DFT results

Within DFT-r2SCAN, Ta₃NbC₄ (No. 166) is found to have an average volume per atom of 11.2 Å3/atom. Within DFT-r2SCAN, MgAuSb (No. 120) is found to have an average volume per atom of 22.1 Å3/atom. CuNb₂HSe₂S₂ (No. 51) was studied in HSE06+D3, where its average volume per atom equals 15.8 Å3/atom. Within vdW-DF3-opt2, Rb₄Pd₂PoSe₂S (No. 25) is found to have an average volume per atom of 30.0 Å3/atom. Measurements on PbO2 (P42/mnm) find a volume of 13.88 Å³/atom (diffraction). beta-PbO2 (P42/mnm) was studied in DFT-r2SCAN, where its average volume per atom equals 14.1 Å3/atom. V₂NH (No. 166) was studied in DFT-r2SCAN, where its average volume per atom equals 8.0 Å3/atom. CaHf₃C₂N₂ (No. 194) was studied in DFT-r2SCAN, where its average volume per atom equals 12.8 Å3/atom. Ga₂GeTe (No. 115) was studied in r²SCAN+rVV10, where its average volume per atom equals 26.1 Å3/atom. Within DFT-r2SCAN, ScSbO₃ (No. 33) is found to have an average volume per atom of 13.2 Å3/atom. BiIn₂Te₄ (No. 87) was studied in r²SCAN+rVV10, where its average volume per atom equals 35.8 Å3/atom. As measured, TlTaS3 (Pnma) has a volume of 22.97 Å³/atom (diffraction). Within r²SCAN+rVV10, TlTaS₃ (No. 62) is found to have an average volume per atom of 23.0 Å3/atom. Within rev-vdW-DF2, 1T-SiTe2 (P-3m1) is found to have an average volume per atom of 27.6 Å3/atom. SrCaTi₂O₆ (No. 146) was studied in DFT-r2SCAN, where its average volume per atom equals 11.7 Å3/atom. Within DFT-r2SCAN, Mg₄RhPd (No. 216) is found to have an average volume per atom of 17.8 Å3/atom. KBa3VSb4 (P-43n) was studied in DFT-r2SCAN, where its average volume per atom equals 40.0 Å3/atom. Within DFT-r2SCAN, Ti₂Ge (No. 139) is found to have an average volume per atom of 16.3 Å3/atom. Sc₂BS (No. 166) was studied in DFT-r2SCAN, where its average volume per atom equals 16.4 Å3/atom. ZrRuTe (F-43m) was studied in DFT-r2SCAN, where its average volume per atom equals 20.8 Å3/atom. As measured, CaTiO3 (Pnma) has a volume of 11.17 Å³/atom (298 K, diffraction). Within r²SCANh, orthorhombic perovskite CaTiO₃ is found to have an average volume per atom of 11.1 Å3/atom. Cu₃Ag₃Sn₂ (No. 187) was studied in DFT-r2SCAN, where its average volume per atom equals 16.6 Å3/atom. Within r²SCAN+U, TlTiVO5 (P212121) is found to have an average volume per atom of 13.4 Å3/atom. Mg₂AgIn (No. 123) was studied in DFT-r2SCAN, where its average volume per atom equals 20.3 Å3/atom. Ta2WRe (P4/nmm) was studied in DFT-r2SCAN, where its average volume per atom equals 16.5 Å3/atom. Within DFT-r2SCAN, Mn₂Ru(CN)₆ (No. 162) is found to have an average volume per atom of 14.1 Å3/atom.